Simulation summary

Li$_{15}$Mn$_{4}$O(PO$_{4}$)$_{3}$P$_{4}$ (P2) by HSE06 → energy of formation -1.87 eV per atom
MnTcO$_{3}$ (Pnma) by r2SCAN+U → volume 10.8 Å³ per atom
ZrNbMn$_{2}$B$_{8}$ (P2/m) by r2SCAN → density 6.04 g/cm³, energy above competing phases 64 meV/atom, cohesive energy 6.25 eV/atom, states at Fermi level 0.29 per eV per atom
Cu$_{2}$HfO$_{3}$ (C2) by r2SCAN → net moment 0.00 μB per atom
TiV$_{3}$O$_{8}$ (P1) by r2SCAN+U → bulk modulus 169 GPa
Zn3In2N4 (P3m1) by PET-MAD, harmonic, on a structure that the potential relaxed and DFT didn't → lowest optical phonon at Γ (negative if imaginary) by a learned potential 3 cm⁻¹, highest phonon at Γ without the LO shift by a learned potential 772 cm⁻¹, lowest phonon among the waves that double the cell (negative if imaginary) by a learned potential -1 cm⁻¹, top of the phonon spectrum by a learned potential 772 cm⁻¹
BaCr$_{2}$Te$_{4}$ (P$\bar{1}$) by r2SCAN (remark: the magnetic order is undecided) → largest atomic moment 3.21 μB, magnetisation 0.30 T, lead of parallel spins over the best other order 0.0 meV per magnetic atom
rock-salt MgSe (Fm-3m), no spin by r2SCAN → density 4.19 g/cm³, cohesive energy 3.58 eV/atom [experiment: MgSe (phase not stated): cohesive energy 662 kJ/mol, or 3.43 eV per atom (heats of formation); MgSe (rock salt, Fm-3m): density 4.2 g/cm³]
Zr$_{4}$V$_{5}$Mo$_{3}$ (P$\bar{6}$m2) by PBEsol → volume 16.7 Å³ per atom
ScCr$_{2}$As$_{2}$ (P$\bar{3}$m1) by r2SCAN+rVV10 → largest atomic moment 3.28 μB, magnetisation 0.00 T, size of the spin polarisation at Fermi level 0.00 %, lead of parallel spins over the best other order -257 meV per magnetic atom
ScTiMn$_{3}$Ge (P6$_{3}$mc), j: 0.88, double counting: fixed, bands: pbesol, kelvin: 600 by PBEsol+DMFT at 600 K with J = 0.88 eV and a fixed double counting → magnetic ions' share of the states at the poorer edge of the gap by DMFT, taken as 0 if there is no gap or a wide band sets it 0.00 %
MoPt$_{3}$P$_{5}$ (Pnma) by r2SCAN+rVV10 → density 9.64 g/cm³, energy above competing phases 335 meV/atom, cohesive energy 5.08 eV/atom, states at Fermi level 0.34 per eV per atom
Ta2NiH3 (Cc) by derived from the RPA on the volume (on r2SCAN's orbitals) → density by the RPA 13.34 g/cm³
Fe$_{2}$MnAl (I4/mmm) by r2SCAN → net moment 0.00 μB per atom [experiment: Fe2MnAl (Fm-3m): saturation moment per atom 0.3425 μB (2 K, spontaneous magnetization)]
Be$_{4}$ZrN$_{4}$ (I4/m), (301) slab by r2SCAN → surface energy 1.59 J/m²
Sr2YCoO5 (Pnma) by r2SCAN+U → calculated band gap 1.15 eV
YZrO$_{2}$N (P6$_{3}$cm) by r2SCAN → shear modulus 79 GPa, Young's modulus 207 GPa
Hf3O4 (P2/m) by r2SCAN (remark: the magnetic order is undecided) → net moment 0.03 μB per atom
CaCoCrWSe6 (P-1) by r2SCAN → volume 22.7 Å³ per atom
V$_{4}$MnFe$_{2}$ (C2/m) by r2SCAN → energy of formation -0.05 eV per atom
NiPd$_{6}$Hg$_{5}$ (P4/nmm) by r2SCAN+DMFT at 600 K with a fixed double counting, paramagnetic → paramagnet's gap by DMFT 0.0 eV, largest instantaneous local moment along one axis by DMFT 1.04 μB, paramagnet's largest lasting local moment along one axis by DMFT 0.47 μB
Ti$_{15}$CrC$_{16}$ (Im$\bar{3}$m) by r2SCAN → density 4.97 g/cm³, energy above competing phases 17 meV/atom, cohesive energy 7.01 eV/atom, states at Fermi level 0.26 per eV per atom
ThVO$_{4}$ (I4$_{1}$/a) by HSE06 → Young's modulus in HSE06 147 GPa, shear modulus in HSE06 54 GPa, bulk modulus 184 GPa
CoNb3S6 (P6322) by r2SCAN+rVV10 → net moment 0.00 μB per atom
ZrTiVMn$_{3}$ (P$\bar{3}$m1), (10$\bar{1}$1) slab by r2SCAN → surface energy 2.14 J/m²
Mg$_{7}$NiMn$_{6}$O$_{14}$ (R$\bar{3}$), double counting: following, bands: pbesol, kelvin: 600 by PBEsol+DMFT at 600 K, paramagnetic → paramagnet's gap by DMFT 4.4 eV, paramagnet's largest lasting local moment along one axis by DMFT 4.84 μB, largest instantaneous local moment along one axis by DMFT 4.85 μB
Ru$_{2}$O$_{5}$ (Pnma), double counting: following, bands: r2scan, kelvin: 600 by r2SCAN+DMFT at 600 K → magnetic ions' share of the states at the poorer edge of the gap by DMFT, taken as 0 if there is no gap or a wide band sets it 0.00 %
CoNi3Si8 (Pm-3m), (111) surface, no spin by r2SCAN → work function 4.83 eV
Hf$_{6}$AlP$_{2}$ (P$\bar{6}$2c) by r2SCAN+rVV10 → energy of formation -0.84 eV per atom
FeN (P4$_{2}$/mnm) by r2SCAN → bulk modulus 163 GPa [experiment: FeN (P63/mmc): bulk modulus 185 GPa (single crystal, single-crystal synchrotron XRD in a diamond anvil cell)]
Li$_{6}$O$_{2}$(O$_{2}$) (C2/m) by r2SCAN → energy of formation -1.77 eV per atom
α-Bi by r2SCAN+rVV10 → shear modulus 17 GPa, Young's modulus 44 GPa [experiment: shear modulus 12.411 GPa (rhombohedral), Young's modulus 31.7 GPa (298 K)]